Calculated properties

When alpha-magnesium hydride (space group P4_2/mnm) is calculated with PBEsol (remark: without LO-TO splitting), the maximum zone-center phonon frequency (no LO-TO splitting) is 1479 1/cm.

We ran MACE-MPA-0 (machine-learned potential) on orthorhombic AgCuIn2 (space group Pmm2) and found that its heat of formation is 0.10 eV/atom.

We ran r²SCAN on VMoN2 (space group Imm2) and found that its polycrystalline shear wave velocity is 5.534 km/s and its Θ_D (elastic) is 867.8 K.

Experimentally, unstrained SiO2 (P42/mnm) has an optical gap of 8.75 eV (single crystal, 290 K, optical absorption threshold). We ran GW (G₀W₀@PBE) on stishovite (silicon dioxide) (space group P4_2/mnm) (+2% strain along the [100] axis, no transverse cell relaxation) and found that its theoretical direct band gap is 8.064 eV.

When tetragonal RhCuAl4 (space group I422) is calculated with SevenNet-l3i5 (machine-learned potential), the atomic volume is 15.2 Å3/atom.

When rorisite (CaFCl) (under biaxial strain of -1.5% in the (001) plane) is calculated with optB88-vdW, the strain-induced change in total energy is 2.296 meV atom⁻¹ and the half-trace of the in-plane stress tensor (compression negative) is -1.476 GPa.

Measurements on BaS (NaCl type, Fm-3m) at ambient pressure find a smallest direct gap of 3.94 eV (single crystal, 2 K, direct gap at X point). We ran revTPSS on B1 barium sulphide (pressure: 1.5 GPa) and found that its theoretical direct band gap is 2.289 eV.

When tr3-calcium disilicide is calculated with PBE+D3(BJ), the in-plane ρ_0 × λ (⊥ c) is 47.48 10⁻¹⁶ Ω m² and the ρλ along the c-axis is 35.40 10⁻¹⁶ Ω m².

We ran WC on trigonal Hf3MoAl2N2 (space group P3m1) and found that its near-Fermi-level density of states (DOS, window half-width ≈ 0.2 eV) is 0.334 states/eV per atom.

We ran r²SCAN on fluorite-type ScH2 (space group Fm-3m) and found that its near-Fermi-level density of states (DOS, window half-width ≈ 0.2 eV) is 0.223 states/eV per atom, its avg. Fermi velocity v_F is 5.921 10⁵ m/s, its Hill-averaged shear modulus G_H is 75.03 GPa, its E_VRH is 180.5 GPa, its single-crystal elastic constant C11 is 181.2 GPa and its single-crystal elastic constant C12 is 61.18 GPa.

We ran PBEsol on In2BP2As (space group I-4m2) and found that its atomic volume is 20.8 Å3/atom.

Experiment gives AgBiS2 (P-3m1) a volume of 22.79 Å³/atom (diffraction). We ran PBEsol on AgBiS2 (space group R-3m) and found that its atomic volume is 21.2 Å3/atom.

We ran PBEsol on BeZnS2 (space group P3m1) and found that its atomic volume is 16.7 Å3/atom.

When trigonal AuAg2In (space group P-3m1) is calculated with PBEsol, the bulk modulus B is 104 GPa.

When orthorhombic SrPd (space group Cmcm) is calculated with PBEsol, the near-Fermi-level density of states (DOS, window half-width ≈ 0.2 eV) is 0.268 states/eV per atom, the avg. Fermi velocity v_F is 3.456 10⁵ m/s, the Hill-averaged shear modulus G_H is 20.69 GPa, the E_VRH is 53.59 GPa, the Hill-averaged Poisson ratio is 0.295 and the speed of sound (longitudinal, polycrystalline) is 3.405 km/s.

We ran PBEsol on B2 IrGa (remark: without LO-TO splitting) and found that its maximum zone-center phonon frequency (no LO-TO splitting) is 179 1/cm.